First-principles data

- scheelite-type SrMoO4 [I41/a]: r2SCAN+rVV10 (remark: without LO-TO splitting) highest-frequency Γ mode without LO–TO splitting 905 cm^-1 [experiment: highest zone-centre phonon 887 cm⁻¹ (powder, Raman)]
- Gd-211 (Gd211): r2SCAN0 (remark: in its own antiferromagnetic order) magnetization M 0.00 μB per atom
- Zn₂MoO₄(TeO₃) [P2₁, No. 4]: HSE06+D3 (remark: D3 may have made this false) theoretical minimum direct band gap 4.90 eV
- Ca4PrO(BO3)3 [Cm]: HSEsol (remark: 4f levels left out) theoretical E_gap 6.02 eV
- alpha-dibismuth trimolybdenum dodecaoxide: PBE (remark: it relaxed far from the starting structure) volume 15.3 A^3/atom [experiment: volume 14.13 Å³/atom (296 K, diffraction)]
- Bi₂Hg₃S₂Cl₈ [C2/m, No. 12]: HSE06 theoretical minimum direct band gap 3.91 eV [experiment: band gap 3.26 eV (optical measurement)]
- delafossite cuprous chromite: SCAN (remark: without LO-TO splitting) highest-frequency Γ mode without LO–TO splitting 707 cm^-1 [experiment: highest zone-centre phonon 703 cm⁻¹ (3-layer polytype, powder, Raman)]
- beta-sodium ferrite: B3LYP unit cell dimension a 5.744 Å, b-axis lattice constant 7.087 Å, lattice constant c 5.450 Å [experiment: a = 5.672, b = 7.136, c = 5.377 Å (diffraction, on the paper's own axes)]
- rhombohedral LaAlO3 [R-3c]: PBE+D3 B_0 189 GPa [experiment: bulk modulus 177 GPa (rhombohedral perovskite, XRD)]
- paraguanajuatite (bismuth selenide): r²SCAN B_0 22 GPa [experiment: bulk modulus 32.9 GPa (powder, equation-of-state fit)]
- Y₂Fe₁₄B [P4₂/mnm, No. 136]: revPBE+D3 sound velocity, longitudinal 5.79 km s⁻¹, transverse speed of sound 3.27 km s⁻¹, Debye temperature 462 K [experiment: Debye temperature 429 K (298 K)]
- rock salt lanthanum monotelluride [Fm3̄m, No. 225]: SCAN unit cell dimension a 6.481 Å [experiment: a = 6.429 Å (NaCl type)]
- cubic perovskite potassium magnesium fluoride: r²SCAN (remark: without LO-TO splitting) highest-frequency Γ mode without LO–TO splitting 475 cm^-1 [experiment: highest zone-centre phonon 498 cm⁻¹ (cubic perovskite, highest of three infrared-active f1u modes, infrared absorption)]
- wurtzite aluminum nitride: HSE06 volume 10.4 A^3/atom [experiment: volume 10.43 Å³/atom (diffraction)]
- chalcopyrite AgInS2 [I-42d]: SCAN unit cell dimension a 5.873 Å, lattice constant c 11.311 Å [experiment: a = 5.82 Å (chalcopyrite, 300 K)]
- MoPt2-type VPt₂: vdW-DF-cx unit cell dimension a 2.717 Å, b-axis lattice constant 3.783 Å, lattice constant c 8.326 Å [experiment: a = 2.724, b = 8.302 Å (X-ray powder diffraction, on the paper's own axes)]
- quartz-type germanium dioxide: optB88-vdW enthalpy of formation -1.73 eV atom⁻¹ [experiment: formation enthalpy -550 kJ/mol (298 K, thermochemical tables)]
- CsPbI₂Br [Pnma, No. 62]: r2SCAN0 volume 45.6 A^3/atom [experiment: CsPbI2Br (P21/m): volume 48.16 Å³/atom (295 K, diffraction)]
- half-Heusler LuPtBi [F4̄3m, No. 216]: vdW-DF2 sound velocity, longitudinal 3.08 km s⁻¹, transverse speed of sound 1.54 km s⁻¹, Debye temperature 171 K [experiment: Debye temperature 190 K (cubic half-Heusler, calorimetric, specific heat)]
- KAg₂SbS₃ [P1̄, No. 2], on the r2SCAN structure: PBEsol-1/2 theoretical minimum direct band gap 2.63 eV
- L12 FePd₃ [Pm3̄m, No. 221]: BLYP unit cell dimension a 3.965 Å [experiment: a = 3.849 Å]
- fluorite europium(II) fluoride: PBE (remark: without LO-TO splitting) highest-frequency Γ mode without LO–TO splitting 266 cm^-1
- BiCu₃O₂(SeO₃)₂Cl francisite, on the r2SCAN+D4 structure: HSE06 (remark: on the structure from r²SCAN+D4, of the electrons alone, at long wavelengths) refractive index (RI) 1.99, refractive index anisotropy (Δn) 0.0918
- CeIn₃ [Pm3̄m, No. 221]: B3LYP spin moment per Ce atom 1.02 Bohr magnetons [experiment: ordered moment 0.65 μB (AuCu3 type, for Ce)]
- NaMnF3 [Pnma]: PBE elastic modulus C33 88.2 GPa, elastic modulus C44 20.9 GPa, elastic modulus C66 24.5 GPa
- RbCu₂VS₄ [Ama2, No. 40]: BLYP enthalpy of formation -0.92 eV atom⁻¹
- hexagonal Sc₃In [P6₃/mmc, No. 194]: r2SCAN+D4 unit cell dimension a 6.381 Å, lattice constant c 5.198 Å [experiment: a = 6.421, c = 5.183 Å (D0_19)]
- NiPS3 [C2/m], on the r2SCAN+rVV10 structure: B3LYP theoretical E_gap 3.00 eV [experiment: band gap 1.6 eV]
- stibnite antimony trisulfide [Pnma, No. 62], on the r2SCAN+rVV10 structure: CAM-B3LYP theoretical E_gap 4.21 eV [experiment: band gap 1.7 eV (antimonite)]
- beta-Ge3N4 [P63/m]: OFR2 theoretical minimum direct band gap 2.06 eV
- calcium zinc oxysulfide [P6₃mc, No. 186]: r2SCAN+rVV10 theoretical E_gap 3.39 eV [experiment: band gap 3.7 eV (hexagonal)]
- erbium phosphate [I4₁/amd, No. 141]: PBE0 (remark: without LO-TO splitting) highest-frequency Γ mode without LO–TO splitting 1080 cm^-1 [experiment: highest zone-centre phonon 1058 cm⁻¹ (295 K, micro-Raman)]